DFT results

Li7Mn4IrO12 (C2) by MACE-MPA-0 (machine-learned potential) → lowest zone-center optical phonon frequency (negative if imaginary) 58.16 cm-1
Pb2SSe (P3m1) by DFT (PBEsol) → computed E_g 1.06 eV [experimental value: PbS0.5Se0.5 (alloy, Fm-3m): band gap 0.33 eV (300 K)]
Zr-Ti compound ZrTi (Pm-3m) by DFT-LDA → volume 18.5 Å3/atom
YScGa2N4 (R-3m) by DFT (PBEsol) → hole effective mass (harmonic mean over directions) 0.473 m_e
hafnium platinum telluride HfPt3Te8 (C2/m) by DFT-LDA (remark: doubtful: it includes the strain energy of another functional's geometry) → E_form -0.40 eV/atom
rock-salt SnS (Fm-3m) by r2SCAN+SOC → modulus of rigidity (Hill average) 33.46 GPa, modulus of elasticity (Hill average) 84.41 GPa, stiffness matrix element C11 144.2 GPa, stiffness matrix element C12 16.34 GPa, stiffness matrix element C44 21.03 GPa [experimental value: SnS (Pnma): shear modulus 23.1 GPa (at room temperature, from the speeds of sound, on a sintered polycrystal), Young's modulus 39.6 GPa (ultrasonic pulse echo)]
lead zirconium titanium oxide Pb2ZrTiO6 (R3m) by SevenNet-0 (machine-learned potential) → structural energy difference relative to the Pmm2 form 4.52 meV atom⁻¹
L12 AgAu3 (Pm-3m), +1% biaxial strain in the (001) plane by PBE+SOC → near-Fermi-level density of states (DOS, window half-width ≈ 0.2 eV) 0.276 states/eV per atom, ⟨v_F⟩ 9.295 10⁵ m/s, E_strain 1.247 meV atom⁻¹, mean in-plane stress σ_∥ (positive = tensile) 0.994 GPa
La-Rh-In-Pb compound LaRh2InPb (I4mm) by MACE-MPA-0 (machine-learned potential) → E_form -0.42 eV/atom
scandium bismuth iron oxide ScBiFe2O6 (R3), +4.5% biaxial strain in the (0001) plane, other dimensions held by DFT (PBEsol) → computed E_g 0.00 eV
zirconium niobium molybdenum nitride Zr3NbMo2N6 (Cm), +0.5% biaxial strain in the (010) plane by PET-MAD-S 1.6 (machine-learned potential) → volume 11.5 Å3/atom
Ge7Si5 (P3m1), +3% biaxial strain in the (10-10) plane by GFN1-xTB (tight binding) → computed E_g 0.00 eV
hafnium zirconium niobium oxide Hf2ZrNbO8 (Pmm2), -0.8% biaxial strain in the (001) plane by DFT (PBEsol) → maximum first-shell Nb–neighbour separation r_max 2.034 angstrom, out-of-plane strain ε_⊥ for the (001) orientation 0.394 %
SnSi2 (P3m1), on the lattice of GeSi2 by DFT (PBE) → near-Fermi-level density of states (DOS, window half-width ≈ 0.4 eV) 0.168 states/eV per atom
BaSrMn2O6 (P-6m2), -2.4% uniaxial strain along [1-100] by LDA+U (remark: not the ground state) → net magnetic moment μ 0.60 Bohr magnetons per atom
TiNbSiGe (Pmm2), +2% biaxial strain in the (001) plane by DFT (r2SCAN) → near-Fermi-level density of states (DOS, window half-width ≈ 0.2 eV) 0.511 states/eV per atom, E_strain 12.28 meV atom⁻¹, mean in-plane stress σ_∥ (positive = tensile) 5.978 GPa
In2Ga2NAs3 (R3m) by PET-OMat-S (machine-learned potential) → modulus of rigidity (Hill average) 32.47 GPa, modulus of elasticity (Hill average) 83.05 GPa, stiffness matrix element C11 108.6 GPa, stiffness matrix element C12 38.18 GPa, stiffness matrix element C13 35.51 GPa, stiffness matrix element C33 128.7 GPa
SiO2 (C2), -3% uniaxial strain along [010], other dimensions held by PBE+D3(BJ) (remark: doubtful) → hole effective mass (harmonic mean over directions) 4.629 m_e
LiPtF6 (R-3) by DFT (PBE) → near-Fermi-level density of states (DOS, window half-width ≈ 0.2 eV) 0.978 states/eV per atom
SnPb4SSe4 (I4mm), +1% uniaxial strain along [100] by rev-vdW-DF2 → unit-cell parameter c 30.48 angstrom, theoretical density 7.554 g cm⁻³, ⟨d_NN⟩ 3.017 angstrom, smallest first-neighbour distance of lead 2.976 angstrom, maximum first-shell Pb–neighbour separation r_max 3.143 angstrom, ⟨ε_⊥⟩ -0.368 %
potassium iodide KI (Pm-3m), +1.6% biaxial strain in the (110) plane by DFT-LDA → volume 36.1 Å3/atom [experimental value: unstrained KI (Fm-3m): volume 44.09 Å³/atom (diffraction)]
Ag2ZnSiSe4 (P1) by r2SCAN+D3(BJ) (remark: doubtful: it includes the strain energy of another functional's geometry) → E_form -0.40 eV/atom
ZrGeO4 (Cmmm) by DFT (PBEsol) → volume 11.1 Å3/atom [experimental value: ZrGeO4 (I41/a): volume 10.41 Å³/atom (diffraction)]
Mn-Co-Ni compound MnCoNi6 (Pmm2), +4.5% uniaxial strain along [001] by PET-OMat-S (machine-learned potential) → volume 11.3 Å3/atom
PtPdSi2 (Pmc21), +1% biaxial strain in the (001) plane by AM05 → near-Fermi-level density of states (DOS, window half-width ≈ 0.2 eV) 0.245 states/eV per atom
palladium cobalt silicide PdCo2Si6 (P-3m1), -1.5% biaxial strain in the (10-10) plane by PET-OMAD-S (machine-learned potential) → volume 13.3 Å3/atom
Al-Nb-Ru compound AlNbRu2 (P4/mmm) by DFT (PBE) → theoretical density 9.041 g cm⁻³, ⟨d_NN⟩ 2.669 angstrom, a 3.114 angstrom, unit-cell parameter c 6.099 angstrom, average nearest-neighbor distance at the 8-coordinate Al site 2.659 angstrom
lithium barium phosphide LiBaP (P-6m2) by DFT (PBE) → computed lowest direct bandgap 0.744 eV
1T-PtTe2 by DFT (PBE) → resistivity–mean free path product in the basal plane 18.36 10⁻¹⁶ Ω m², ρ_0 × λ (∥ c) 19.58 10⁻¹⁶ Ω m²
MgZn (P63/mmc) by DFT (r2SCAN) → near-Fermi-level density of states (DOS, window half-width ≈ 0.4 eV) 0.303 states/eV per atom
rock-salt MgO by DFT (PBE) → volume 9.6 Å3/atom [experimental value: volume 9.34 Å³/atom (diffraction)]
strontium aluminum tantalum oxide Sr2AlTaO6 (P4/mmm) by DFT (PBEsol) → volume 12.0 Å3/atom